Relaxed structures from a DFT study of La on Ti's site in TiO2 (I41/amd)

They can include metastable forms and reference structures, such as a clean host or a free molecule. Learned potentials proposed many of the starting structures, and made any amorphous part.

A periodic cell (LaO48Ti23, charge -1), relaxed in r2SCAN with forces of up to 0.27 eV/Å left:
72
Lattice="0 0 9.58 -7.5551 7.5551 0 -9.4438 -1.8888 4.79" pbc="T T T"
Ti -7.534 6.514 1.149
Ti -3.811 2.846 1.283
O -9.442 6.532 1.599
O -5.675 2.862 1.652
O -7.534 6.698 3.141
O -7.583 2.858 3.193
O -11.339 6.674 3.205
O -3.861 2.748 3.315
Ti -9.468 2.807 3.47
Ti -5.658 -0.939 3.603
O -9.44 0.906 3.623
Ti -5.673 2.814 3.649
Ti -9.429 6.615 3.553
O -9.395 4.801 3.886
O -1.899 0.973 4
O -13.211 4.725 4.012
O -5.712 4.724 3.995
O -5.781 0.921 4.062
O -9.621 -1.207 5.327
O -9.59 2.994 5.361
O -9.476 6.62 5.549
O -5.684 -0.941 5.609
O -13.3 2.847 5.591
O -5.589 2.831 5.603
Ti -9.458 4.753 5.911
La -9.384 0.865 6.002
Ti -1.889 0.938 5.959
Ti -13.218 4.716 5.992
Ti -5.663 4.695 5.989
Ti -5.585 0.923 6.054
O -7.569 4.671 6.349
O -3.749 0.964 6.433
O -15.115 4.742 6.38
O -11.346 4.776 6.394
O -11.506 1.151 6.636
O -7.313 1.124 6.659
O -1.858 0.83 7.915
O -9.456 4.6 7.932
O -5.655 4.611 7.955
O -13.225 4.718 7.973
O -5.535 0.861 8.136
Ti -7.574 4.663 8.326
O -9.418 0.942 8.372
Ti -3.73 0.961 8.443
Ti -15.114 4.708 8.384
Ti -11.326 4.739 8.38
Ti -11.324 0.974 8.529
Ti -7.493 0.943 8.553
O -7.471 6.471 8.634
O -7.482 -0.967 8.816
O -3.658 2.841 8.847
O -11.415 2.87 8.835
O -11.237 6.599 8.824
O -7.452 2.799 8.857
O -7.57 4.686 10.34
O -3.712 0.96 10.426
O -15.097 4.692 10.37
O -11.368 4.744 10.384
O -7.486 0.923 10.508
O -11.395 0.96 10.483
Ti -7.504 -0.993 10.781
Ti -7.547 2.83 10.816
Ti -11.371 2.88 10.79
Ti -11.307 6.612 10.793
O -9.424 -1.009 11.057
O -9.457 2.885 11.088
O -5.635 -0.951 11.193
O -13.241 2.882 11.19
O -7.534 -1.033 12.743
O -11.366 2.896 12.746
Ti -9.445 -1.032 13.008
Ti -13.241 2.826 13.19

A periodic cell (LaO48Ti23, charge +1), relaxed in r2SCAN with forces of up to 0.18 eV/Å left:
72
Lattice="0 0 9.58 -7.5551 7.5551 0 -9.4438 -1.8888 4.79" pbc="T T T"
Ti -3.923 2.803 1.221
Ti -7.404 6.589 1.212
O -9.358 6.862 1.54
O -5.733 2.849 1.637
O -7.602 2.913 3.096
O -11.305 6.725 3.114
O -7.495 6.75 3.175
O -3.961 2.929 3.371
Ti -9.434 3.051 3.428
Ti -9.394 6.744 3.517
Ti -5.599 -1.001 3.56
O -9.451 0.994 3.641
Ti -5.79 2.788 3.677
O -9.517 4.901 3.832
O -5.808 0.885 4.01
O -13.229 4.68 3.995
O -1.957 0.993 4.09
O -5.793 4.699 4.077
O -9.094 3.142 5.337
O -5.442 -1.045 5.536
O -8.521 -0.863 5.611
O -13.074 2.762 5.584
O -5.907 2.75 5.648
O -9.473 6.671 5.551
Ti -5.656 0.796 5.975
La -9.708 1.152 5.961
Ti -13.146 4.645 5.99
Ti -5.715 4.647 6.032
Ti -9.415 4.853 5.962
Ti -1.916 0.954 6.055
O -7.636 0.065 6.382
O -3.841 0.949 6.369
O -15.008 4.472 6.444
O -11.264 4.584 6.397
O -7.543 4.946 6.466
O -11.675 0.562 6.658
O -5.832 0.961 7.862
O -1.931 0.961 7.99
O -13.179 4.736 7.982
O -5.685 4.718 8.038
O -9.428 4.775 7.974
O -9.506 0.969 8.299
Ti -3.866 0.955 8.351
Ti -15.051 4.652 8.415
Ti -11.303 4.737 8.397
Ti -7.567 4.807 8.414
Ti -7.701 0.862 8.563
Ti -11.544 0.95 8.555
O -11.326 6.629 8.732
O -7.495 -1.007 8.845
O -11.38 2.849 8.809
O -3.824 2.818 8.797
O -7.574 2.876 8.772
O -7.558 6.781 8.908
O -4.01 0.93 10.297
O -7.546 0.927 10.417
O -15.029 4.661 10.402
O -11.293 4.767 10.368
O -7.571 4.782 10.397
O -11.421 0.966 10.495
Ti -7.571 2.845 10.705
Ti -11.254 6.663 10.736
Ti -7.425 -1.067 10.769
Ti -11.372 2.877 10.783
O -9.429 -0.972 11.116
O -9.465 2.919 11.06
O -5.604 -1.01 11.15
O -13.264 2.791 11.194
O -7.491 -1.013 12.697
O -11.343 2.879 12.75
Ti -9.357 -0.81 12.956
Ti -13.233 2.808 13.162

A periodic cell (LaO48Ti23, charge +3), relaxed in r2SCAN with forces of up to 0.24 eV/Å left:
72
Lattice="0 0 9.58 -7.5551 7.5551 0 -9.4438 -1.8888 4.79" pbc="T T T"
Ti -3.844 2.813 1.245
Ti -7.548 6.316 1.282
O -9.34 7.066 1.457
O -5.721 2.826 1.671
O -9.382 5.005 2.9
O -7.665 2.622 3.168
O -11.299 6.726 3.153
O -7.519 6.656 3.22
O -3.913 2.805 3.321
Ti -9.438 3.324 3.254
Ti -9.424 6.84 3.406
Ti -5.609 -0.994 3.606
Ti -5.793 2.735 3.648
O -9.444 0.704 4.011
O -5.735 0.871 4.045
O -1.871 1.028 4.014
O -5.82 4.622 4.044
O -13.115 4.681 4.019
O -9.391 -0.161 5.054
O -9.354 3.705 5.093
O -9.5 6.664 5.399
O -5.63 -1.004 5.601
O -13.223 2.811 5.612
O -5.83 2.759 5.653
Ti -1.936 0.999 6.005
Ti -13.215 4.688 6.013
Ti -5.682 0.856 6.059
Ti -5.666 4.624 6.054
Ti -9.442 5.094 6.247
O -3.787 0.909 6.399
La -9.47 1.891 6.362
O -15.136 4.734 6.386
O -11.322 4.754 6.484
O -7.521 0.732 6.551
O -11.479 0.881 6.562
O -7.535 4.852 6.552
O -1.855 0.846 7.941
O -5.629 0.944 8.041
O -13.235 4.578 8
O -5.625 4.622 8.063
O -9.429 4.669 8.102
O -9.432 0.876 8.403
Ti -3.805 0.962 8.401
Ti -15.103 4.576 8.408
Ti -7.572 0.708 8.481
Ti -11.535 0.941 8.477
Ti -7.479 4.583 8.459
Ti -11.384 4.726 8.451
O -7.433 -1.101 8.823
O -7.549 2.727 8.767
O -11.304 2.815 8.763
O -3.648 2.817 8.839
O -11.298 6.605 8.789
O -7.504 6.552 8.951
O -3.945 0.947 10.369
O -15.05 4.599 10.388
O -11.311 4.723 10.4
O -7.432 0.784 10.454
O -11.465 0.937 10.467
O -7.557 4.579 10.454
Ti -7.546 2.589 10.744
Ti -11.286 6.647 10.741
Ti -7.429 -1.121 10.797
Ti -11.355 2.822 10.751
O -9.454 2.711 10.976
O -9.419 -1.091 11.062
O -5.6 -1.062 11.197
O -13.237 2.783 11.211
O -11.27 2.813 12.738
O -7.517 -1.079 12.754
Ti -9.414 -1.241 12.911
Ti -13.172 2.801 13.197

A periodic cell (LaO48Ti23, charge +3, atomic moments summing to 1.7 μB), relaxed in r2SCAN with forces of up to 0.17 eV/Å left:
72
Lattice="0 0 9.58 -7.5551 7.5551 0 -9.4438 -1.8888 4.79" pbc="T T T"
Ti -3.98 2.793 1.175
Ti -7.513 6.451 1.232
O -9.396 6.851 1.548
O -5.74 2.867 1.632
O -2.295 2.29 1.916
O -7.588 2.842 3.087
O -11.317 6.701 3.121
O -7.526 6.695 3.186
O -3.916 2.939 3.353
Ti -9.415 3.063 3.409
Ti -9.425 6.732 3.525
Ti -5.615 -0.997 3.577
Ti -5.792 2.797 3.679
O -9.427 0.94 3.774
O -9.518 4.863 3.838
O -5.745 0.901 3.998
O -13.191 4.676 4.01
O -5.762 4.696 4.046
O -1.93 0.967 4.117
O -8.972 3.136 5.348
O -5.519 -1.014 5.574
O -13.063 2.746 5.603
O -5.875 2.784 5.638
O -9.497 6.648 5.563
O -8.358 -0.6 5.677
Ti -5.551 0.869 5.96
La -9.981 1.352 5.963
Ti -13.164 4.666 5.988
Ti -5.689 4.68 6.021
Ti -9.407 4.866 5.998
Ti -1.891 0.93 6.064
O -7.681 0.381 6.232
O -3.797 0.976 6.369
O -11.252 4.529 6.381
O -15.064 4.626 6.388
O -7.518 4.978 6.48
O -5.821 0.947 7.838
O -1.921 0.922 8
O -13.185 4.68 7.96
O -5.665 4.71 8.044
O -9.417 4.774 7.971
O -9.507 0.917 8.194
Ti -3.862 0.92 8.366
Ti -15.072 4.674 8.38
Ti -11.31 4.718 8.388
Ti -7.538 4.782 8.395
Ti -7.698 0.887 8.547
Ti -11.519 0.927 8.634
O -11.333 6.602 8.724
O -7.487 -0.986 8.785
O -11.327 2.821 8.803
O -3.791 2.804 8.801
O -7.572 2.865 8.759
O -7.517 6.802 8.975
O -4.08 0.907 10.278
O -7.564 0.914 10.396
O -15.036 4.676 10.36
O -11.301 4.748 10.363
O -7.614 4.72 10.405
O -11.411 0.958 10.521
Ti -7.582 2.791 10.715
Ti -11.296 6.641 10.736
Ti -7.431 -1.069 10.758
Ti -11.372 2.886 10.797
O -9.425 -0.967 11.112
O -9.464 2.899 11.073
O -5.623 -1.028 11.163
O -13.247 2.817 11.202
O -7.5 -1.024 12.703
O -11.313 2.823 12.783
Ti -9.38 -0.835 12.948
Ti -13.22 2.81 13.169

A periodic cell (LaO48Ti23, atomic moments summing to 0.8 μB), relaxed in r2SCAN with forces of up to 0.28 eV/Å left:
72
Lattice="0 0 9.58 -7.5551 7.5551 0 -9.4438 -1.8888 4.79" pbc="T T T"
Ti -7.526 6.516 1.172
Ti -3.851 2.858 1.289
O -9.423 6.627 1.591
O -5.713 2.867 1.679
O -7.526 6.749 3.14
O -7.635 2.706 3.224
O -11.319 6.653 3.206
O -3.878 2.822 3.323
Ti -9.484 3.074 3.431
Ti -5.64 -0.946 3.617
Ti -9.414 6.725 3.558
Ti -5.69 2.789 3.668
O -9.319 4.876 3.861
O -1.928 1.006 4.034
O -13.211 4.72 4.016
O -5.791 4.7 4.014
O -5.714 0.912 4.07
O -9.347 -1.195 5.327
O -9.689 3.064 5.327
O -5.692 -0.952 5.61
O -13.24 2.845 5.607
O -5.603 2.807 5.633
O -9.455 6.644 5.555
La -9.413 0.94 5.876
Ti -9.467 4.791 5.947
Ti -1.868 0.985 5.996
Ti -13.217 4.721 6.008
Ti -5.679 4.69 5.998
Ti -5.565 0.912 6.078
O -7.577 4.63 6.361
O -15.096 4.652 6.406
O -11.348 4.844 6.415
O -3.718 0.897 6.466
O -11.511 1.008 6.605
O -7.341 0.999 6.627
O -9.461 4.558 7.929
O -1.805 1.058 7.989
O -13.218 4.707 7.998
O -5.672 4.651 7.976
O -5.538 0.895 8.129
O -9.43 0.93 8.286
Ti -7.579 4.586 8.333
Ti -15.106 4.677 8.392
Ti -11.326 4.762 8.387
Ti -7.534 0.889 8.511
Ti -11.34 0.999 8.489
Ti -3.737 0.975 8.466
O -7.617 6.433 8.616
O -7.461 -0.989 8.824
O -7.475 2.761 8.849
O -11.4 2.872 8.818
O -11.169 6.622 8.821
O -3.717 2.857 8.861
O -7.537 4.676 10.339
O -3.785 0.964 10.437
O -15.08 4.673 10.383
O -11.387 4.76 10.381
O -7.527 0.904 10.488
O -11.368 0.978 10.471
Ti -7.491 -0.999 10.777
Ti -7.567 2.791 10.803
Ti -11.393 2.88 10.772
Ti -11.306 6.623 10.797
O -9.416 -1.093 11.058
O -9.467 2.986 11.068
O -5.635 -0.961 11.205
O -13.249 2.859 11.2
O -11.357 2.857 12.739
O -7.536 -0.978 12.755
Ti -9.412 -1.21 12.999
O -9.439 0.943 13.01
Ti -13.249 2.825 13.197

A periodic cell (LaO48Ti23, charge +2, atomic moments summing to 0.9 μB), relaxed in r2SCAN with forces of up to 0.80 eV/Å left:
72
Lattice="0 0 9.58 -7.5551 7.5551 0 -9.4438 -1.8888 4.79" pbc="T T T"
Ti -3.939 2.799 1.202
Ti -7.469 6.522 1.227
O -9.383 6.85 1.55
O -5.734 2.853 1.621
O -7.593 2.897 3.081
O -11.313 6.714 3.122
O -7.515 6.703 3.187
O -3.947 2.938 3.346
Ti -9.423 3.066 3.406
Ti -9.41 6.742 3.525
Ti -5.603 -0.992 3.571
O -9.436 0.997 3.709
Ti -5.788 2.802 3.662
O -9.541 4.891 3.847
O -5.767 0.903 3.994
O -13.206 4.684 4.001
O -1.943 0.983 4.105
O -5.777 4.705 4.064
O -9.003 3.167 5.335
O -5.515 -1.021 5.566
O -13.071 2.758 5.592
O -5.894 2.773 5.635
O -9.468 6.676 5.567
O -8.596 -0.778 5.675
Ti -5.588 0.855 5.955
La -9.851 1.322 5.964
Ti -13.156 4.655 5.985
Ti -5.707 4.67 6.025
Ti -9.412 4.877 5.98
Ti -1.879 0.958 6.072
O -7.719 0.125 6.32
O -3.816 0.964 6.362
O -15.035 4.564 6.404
O -11.259 4.572 6.385
O -7.529 4.973 6.475
O -11.684 0.486 6.652
O -5.841 0.946 7.827
O -1.927 0.961 8.006
O -13.186 4.708 7.97
O -5.676 4.724 8.042
O -9.427 4.773 7.971
O -9.509 0.947 8.249
Ti -3.858 0.941 8.358
Ti -15.061 4.659 8.402
Ti -11.309 4.726 8.39
Ti -7.554 4.797 8.404
Ti -7.701 0.857 8.539
Ti -11.559 0.934 8.58
O -11.332 6.618 8.726
O -7.504 -1.005 8.827
O -11.357 2.834 8.8
O -3.827 2.814 8.796
O -7.574 2.87 8.758
O -7.552 6.784 8.938
O -4.042 0.916 10.285
O -7.553 0.917 10.399
O -15.035 4.675 10.388
O -11.306 4.758 10.363
O -7.585 4.755 10.402
O -11.414 0.963 10.497
Ti -7.572 2.813 10.694
Ti -11.281 6.653 10.739
Ti -7.438 -1.061 10.774
Ti -11.377 2.882 10.783
O -9.42 -0.958 11.148
O -9.463 2.911 11.061
O -5.62 -1.012 11.163
O -13.257 2.803 11.196
O -7.493 -1.006 12.722
O -11.331 2.856 12.757
Ti -9.352 -0.809 13.001
Ti -13.226 2.811 13.164

A periodic cell (LaO48Ti23, charge +2, atomic moments summing to 0.9 μB), relaxed in r2SCAN with forces of up to 0.23 eV/Å left:
72
Lattice="0 0 9.58 -7.5551 7.5551 0 -9.4438 -1.8888 4.79" pbc="T T T"
Ti -3.83 2.816 1.25
Ti -7.548 6.319 1.284
O -9.348 7.058 1.454
O -5.706 2.824 1.663
O -9.331 5.013 2.918
O -11.306 6.716 3.148
O -7.66 2.628 3.162
Ti -9.428 3.344 3.246
O -7.509 6.748 3.193
O -3.91 2.836 3.316
Ti -9.425 6.838 3.403
Ti -5.612 -0.978 3.613
Ti -5.786 2.748 3.642
O -9.47 0.663 4.015
O -5.742 0.882 4.049
O -1.939 1.021 4.031
O -5.839 4.644 4.044
O -13.121 4.689 4.022
O -9.486 -0.226 5.038
O -9.355 3.701 5.094
O -9.491 6.645 5.396
O -5.621 -0.999 5.602
O -13.199 2.811 5.612
O -5.831 2.77 5.648
Ti -1.959 0.988 5.999
Ti -5.661 4.635 6.044
Ti -13.211 4.695 6.01
Ti -5.703 0.868 6.067
La -9.472 1.834 6.326
Ti -9.44 5.086 6.254
O -3.794 0.911 6.404
O -15.127 4.719 6.377
O -11.314 4.745 6.491
O -7.518 0.729 6.553
O -11.474 0.865 6.574
O -7.531 4.848 6.56
O -1.855 0.803 7.929
O -5.622 0.948 8.043
O -13.238 4.591 7.994
O -5.615 4.624 8.062
O -9.428 4.654 8.107
O -9.433 0.87 8.397
Ti -3.811 0.96 8.404
Ti -15.111 4.602 8.403
Ti -7.597 0.717 8.472
Ti -11.517 0.939 8.482
Ti -7.465 4.57 8.464
Ti -11.391 4.72 8.458
O -7.393 -1.088 8.836
O -7.523 2.73 8.779
O -11.331 2.821 8.783
O -3.628 2.82 8.834
O -11.313 6.6 8.793
O -7.493 6.537 8.946
O -3.94 0.948 10.373
O -15.047 4.606 10.388
O -11.303 4.726 10.409
O -7.451 0.79 10.455
O -11.446 0.933 10.476
O -7.551 4.581 10.464
Ti -11.29 6.652 10.747
Ti -7.422 -1.108 10.787
Ti -7.54 2.593 10.762
Ti -11.352 2.826 10.76
O -9.423 -1.117 11.046
O -9.45 2.723 10.975
O -5.603 -1.053 11.203
O -13.232 2.788 11.213
O -11.265 2.824 12.739
O -7.529 -1.078 12.751
Ti -9.416 -1.271 12.884
Ti -13.158 2.806 13.199

A periodic cell (LaO48Ti23, charge +1, atomic moments summing to 1.6 μB), relaxed in r2SCAN with forces of up to 0.18 eV/Å left:
72
Lattice="0 0 9.58 -7.5551 7.5551 0 -9.4438 -1.8888 4.79" pbc="T T T"
Ti -7.523 6.516 1.141
Ti -3.877 2.877 1.253
O -9.417 6.612 1.559
O -5.731 2.868 1.663
O -7.526 6.686 3.127
O -7.658 2.735 3.184
O -11.305 6.766 3.177
O -3.937 2.785 3.341
Ti -9.512 3.085 3.455
Ti -9.395 6.748 3.523
Ti -5.607 -0.936 3.602
Ti -5.792 2.793 3.653
O -9.433 4.896 3.838
O -1.766 1.062 3.985
O -13.218 4.728 3.983
O -5.777 4.701 4.003
O -5.759 0.925 4.064
O -9.499 3.073 5.349
O -9.387 -1.159 5.35
O -9.479 6.689 5.513
O -5.579 -0.953 5.577
O -5.699 2.809 5.627
O -13.31 2.86 5.585
Ti -9.475 4.84 5.936
Ti -5.562 0.922 6.044
La -9.435 0.958 5.992
Ti -1.837 1.008 5.985
Ti -13.22 4.732 5.982
Ti -5.693 4.704 5.986
O -15.098 4.71 6.391
O -7.58 4.746 6.353
O -11.345 4.765 6.388
O -3.71 0.914 6.451
O -7.323 0.774 6.634
O -11.555 1.1 6.629
O -9.47 4.657 7.913
O -1.787 1.066 7.97
O -5.69 4.575 7.97
O -13.219 4.724 7.98
O -5.504 1.038 8.13
Ti -7.595 4.618 8.319
Ti -3.66 1 8.447
Ti -15.105 4.68 8.374
Ti -11.331 4.779 8.373
Ti -7.326 0.886 8.529
Ti -11.568 1.024 8.522
O -9.434 0.954 8.463
O -7.571 6.457 8.637
O -7.527 -0.975 8.815
O -7.686 2.734 8.779
O -11.352 2.878 8.812
O -11.218 6.648 8.791
O -3.664 2.872 8.86
O -7.507 4.66 10.309
O -3.756 0.983 10.415
O -15.058 4.69 10.37
O -11.382 4.771 10.364
O -7.428 0.913 10.485
O -11.455 0.994 10.48
Ti -7.491 -1.003 10.781
Ti -7.611 2.788 10.779
Ti -11.397 2.908 10.781
Ti -11.309 6.647 10.774
O -9.402 -1.065 11.073
O -9.487 2.967 11.076
O -5.625 -0.979 11.189
O -13.263 2.881 11.194
O -7.521 -0.952 12.756
O -11.363 2.859 12.753
Ti -9.375 -1.157 13.033
O -9.444 0.944 13.101
Ti -13.273 2.838 13.181

A periodic cell (LaO48Ti23, atomic moments summing to 0.9 μB), relaxed in r2SCAN with forces of up to 0.21 eV/Å left:
72
Lattice="0 0 9.58 -7.5551 7.5551 0 -9.4438 -1.8888 4.79" pbc="T T T"
Ti -7.515 6.647 1.121
Ti -3.796 2.842 1.272
O -9.438 6.601 1.546
O -5.657 2.841 1.621
O -7.577 2.788 3.115
O -7.539 6.772 3.143
Ti -9.459 2.841 3.227
O -11.341 6.691 3.177
O -3.868 2.851 3.305
O -9.41 4.797 3.448
Ti -9.425 6.718 3.47
Ti -5.659 -0.954 3.616
O -9.487 0.972 3.624
Ti -5.696 2.793 3.638
O -1.952 0.97 4.032
O -13.206 4.702 4.013
O -5.793 4.705 4.026
O -5.733 0.917 4.051
O -9.518 3.413 5.112
O -9.492 -0.989 5.442
O -9.441 6.572 5.467
O -5.58 -0.977 5.586
O -13.197 2.831 5.603
O -5.764 2.788 5.624
La -9.355 1.288 5.95
Ti -1.886 0.959 6.006
Ti -13.227 4.718 5.999
Ti -5.724 4.686 6.005
Ti -5.601 0.905 6.062
Ti -9.47 4.907 6.192
O -3.748 0.897 6.434
O -15.104 4.73 6.384
O -7.579 4.716 6.46
O -11.355 4.777 6.473
O -7.354 0.664 6.621
O -11.46 0.885 6.59
O -1.871 0.834 7.958
O -13.263 4.669 8
O -5.651 4.656 8.009
O -5.568 1.02 8.096
O -9.466 4.67 8.063
O -9.423 0.946 8.32
Ti -3.755 0.963 8.445
Ti -15.146 4.687 8.403
Ti -11.411 4.739 8.44
Ti -7.514 4.703 8.442
Ti -11.325 0.933 8.478
Ti -7.512 0.856 8.52
O -7.515 6.559 8.73
O -11.406 2.838 8.79
O -7.498 2.791 8.79
O -3.643 2.841 8.849
O -11.341 6.607 8.814
O -7.45 -1.001 8.866
O -3.797 0.944 10.415
O -15.133 4.668 10.397
O -11.413 4.727 10.402
O -7.514 4.718 10.386
O -11.388 0.927 10.469
O -7.49 0.902 10.478
Ti -11.456 2.847 10.732
Ti -7.487 2.813 10.725
Ti -7.552 -1.005 10.826
Ti -11.371 6.625 10.79
O -9.46 2.876 10.954
O -9.443 -1.011 11.115
O -5.663 -0.991 11.207
O -13.288 2.792 11.163
O -11.378 2.867 12.672
O -7.547 -0.998 12.786
Ti -9.451 -0.921 13.128
Ti -13.221 2.815 13.19

A periodic cell (LaO48Ti23, charge +3, atomic moments summing to 1.7 μB), relaxed in r2SCAN with forces of up to 0.24 eV/Å left:
72
Lattice="0 0 9.58 -7.5551 7.5551 0 -9.4438 -1.8888 4.79" pbc="T T T"
Ti -3.843 2.827 1.237
Ti -7.551 6.288 1.267
O -9.348 7.028 1.432
O -5.731 2.838 1.647
O -9.324 5.011 2.956
O -7.689 2.605 3.143
O -11.29 6.764 3.142
O -7.5 6.732 3.168
O -3.959 2.796 3.311
Ti -9.459 3.332 3.277
Ti -9.411 6.863 3.377
Ti -5.591 -0.986 3.603
Ti -5.849 2.749 3.627
O -5.745 0.881 4.042
O -1.759 1.068 3.998
O -5.845 4.634 4.032
O -13.153 4.684 4.003
O -9.451 0.652 4.161
O -9.385 3.622 5.128
O -9.519 -0.255 5.164
O -9.504 6.675 5.371
O -5.606 -1 5.588
O -13.239 2.81 5.594
O -5.856 2.764 5.633
Ti -5.664 0.867 6.021
Ti -1.917 1.006 5.987
Ti -5.686 4.63 6.03
Ti -13.228 4.688 5.99
Ti -9.469 5.086 6.205
O -3.767 0.893 6.397
O -15.133 4.701 6.362
La -9.413 1.861 6.464
O -11.335 4.751 6.467
O -7.553 4.858 6.527
O -7.477 0.689 6.587
O -11.477 0.934 6.604
O -1.827 0.831 7.928
O -5.555 1.009 8.043
O -13.242 4.587 7.986
O -5.652 4.543 8.053
O -9.445 4.703 8.066
Ti -3.702 0.968 8.405
Ti -15.117 4.586 8.386
Ti -7.504 4.571 8.428
Ti -11.397 4.73 8.435
Ti -7.331 0.72 8.485
Ti -11.633 0.97 8.503
O -9.422 0.839 8.598
O -7.698 2.679 8.712
O -7.42 -1.084 8.826
O -11.271 2.815 8.76
O -3.597 2.821 8.834
O -11.319 6.61 8.781
O -7.484 6.534 8.932
O -3.919 0.955 10.364
O -7.57 4.547 10.414
O -15.068 4.611 10.378
O -11.304 4.724 10.388
O -7.341 0.793 10.453
O -11.537 0.945 10.478
Ti -11.296 6.646 10.735
Ti -7.433 -1.118 10.794
Ti -7.583 2.583 10.764
Ti -11.371 2.836 10.765
O -9.478 2.697 10.993
O -9.404 -1.074 11.084
O -5.598 -1.085 11.2
O -13.265 2.818 11.2
O -11.297 2.849 12.724
O -7.513 -1.051 12.764
Ti -9.376 -1.234 12.937
Ti -13.186 2.804 13.182
